Simulation summary

When a neutral Pd vacancy (site 1 of 3) in PtPd$_{5}$Si$_{3}$ (Amm2) (supercell of 36 atoms) is calculated with r²SCAN+D3(BJ)+SOC, the DOS near E$_{F}$ (about ±0.4 eV) is 0.220 states/eV per atom.
When a vanadium dopant on a Ti site (site 2 of 2) in ordered Hf$_{0.25}$Zr$_{0.25}$Ti$_{0.5}$N (I$\bar{4}$m2) (on 1 of 8 sublattice sites) is calculated with WC (remark: doubtful: it includes the strain energy of another functional's geometry), the substitution energy is 1.6 eV.
When TiWTaC$_{3}$ (P3m1) is calculated with PBEsol, the DOS near E$_{F}$ (about ±0.2 eV) is 0.342 states/eV per atom.
We ran MACE-MPA-0+D3(BJ) (machine-learned potential) on a neutral W-on-Mo antisite defect (next to 5 S and 1 Se) in ordered W$_{0.5}$Mo$_{0.5}$S$_{1.75}$Se$_{0.25}$ (Pm) (vs. pure elements, 24 atoms/cell) and found that its energy of formation is 0.1 eV.
When a Si dopant on a P site (site 1 of 2) in SnP$_{2}$O$_{6}$ (R3) (25% Si doping) is calculated with PBEsol+D3(BJ), the total magnetic moment per cell is 0.998 μ_B and the maximum atom-resolved spin moment is 0.082 μ_B.
We ran PBE+U on the (100) surface of CdMnTe2 (Pmn21) (4.6 Å film) (remark: not the ground state) and found that its net spin moment is 1.2 μB per atom.
When a neutral Hf vacancy in HfTe2 (P-3m1) (27-atom cell, Hf-rich) is calculated with PET-MAD-S 1.6 (machine-learned potential) (remark: doubtful: it includes the strain energy of another functional's geometry), the energy of formation is 4.6 eV.
When a neutral Pd-on-Pb antisite defect in Y$_{2}$Pd$_{2}$Pb (P4/mbm) (vs. pure elements, 30 atoms/cell) is calculated with MACE-MPA-0 (machine-learned potential), the energy of formation is 0.1 eV.
When a two-dimensional crystal of α-TiCl$_{3}$ (1 monolayer) is calculated with optB88-vdW, the workfunction is 5.3 eV.
We ran PBE0@PBE on a two-dimensional crystal of ordered Sn$_{0.5}$Ge$_{0.5}$Se (Pmc2$_{1}$) (3 layers thick) (remark: doubtful) and found that its IP is 4.3 eV.
We ran PBE+rVV10L on the (110) fcc Pd surface (8.2 Å thick layer) (remark: doubtful: the average over energy may be far from the value at the Fermi level itself, and can even change the other way) and found that its DOS near E$_{F}$ (about ±0.2 eV) is 2.327 states/eV per atom.
We ran PBEsol on Cd$_{2}$Hg$_{3}$ZnSe$_{3}$Te$_{3}$ (Cm) and found that its formation energy is -0.3 eV per atom.
We ran SevenNet-0 (machine-learned potential) on Li3Ga2AlS5O (Cm) and found that its formation energy is -1.1 eV per atom.
We ran r2SCAN on a neutral Pd vacancy in PdTe$_{2}$ (P$\bar{3}$m1) (supercell size: 27 atoms, chemical potential limit: Te-rich) and found that its energy of formation is 0.6 eV.
We ran SevenNet-0 (machine-learned potential) on the (110) TiWMoNi surface (F$\bar{4}$3m) (6.6 Å thick layer) and found that its surface energy γ is 2.3 J m-2.
When the (100) VWN$_{2}$ surface (Imm2) (7.0 Å thick layer) is calculated with r²SCAN+SOC (remark: doubtful: it includes the strain energy of another functional's geometry), the surface energy γ is 2.8 J m-2.
We ran PBE on ordered Sc$_{0.25}$In$_{0.25}$Al$_{0.5}$N (Pm) and found that its formation energy is -1.0 eV per atom.
We ran RPBE on the (010) CoNiGeSi surface (P2$_{1}$/m) (6.5 Å thick layer) and found that its DOS near E$_{F}$ (about ±0.2 eV) is 0.656 states/eV per atom.
We ran r²SCAN+SOC on a neutral Ta vacancy in TaMo (Cmmm) (supercell size: 32 atoms, chemical potential limit: Ta-rich) (remark: doubtful: it includes the strain energy of another functional's geometry) and found that its energy of formation is 3.5 eV.
When a W dopant on a Ti site in CrTiCN (R3m) (+2% equibiaxial strain parallel to (0001), W doping level 25%) is calculated with PBEsol (remark: not the ground state; doubtful), the DOS near E$_{F}$ (about ±0.4 eV) is 0.554 states/eV per atom and the spin polarization ratio near the Fermi energy is 30.88 %.
We ran WC on a two-dimensional crystal of ordered As$_{2}$Se$_{0.5}$S$_{2.5}$ (remark: doubtful: it includes the strain energy of another functional's geometry) and found that its ΔE$_{mix}$ vs. isostructural 2D As$_{2}$Se$_{3}$ and 2D As$_{2}$S$_{3}$ is -5.749 meV/atom.
When the (001) B1 PbS surface (12.0 Å thick layer) is calculated with WC, the EA is 3.3 eV. In experiments on PbS (Fm-3m), the electron affinity is 4.6 eV (300 K).
We ran LDA on ordered W$_{0.5}$Mo$_{0.5}$S$_{2}$ (Pmma) and found that its calculated min. direct gap is 1.381 eV. Measurements on W0.5Mo0.5S2 (alloy, P63/mmc) find a smallest direct gap of 1.92 eV (80 K, reflectance).
We ran LDA on GeSb$_{2}$SeTe$_{3}$ (R3m) and found that its formation energy is -0.1 eV per atom.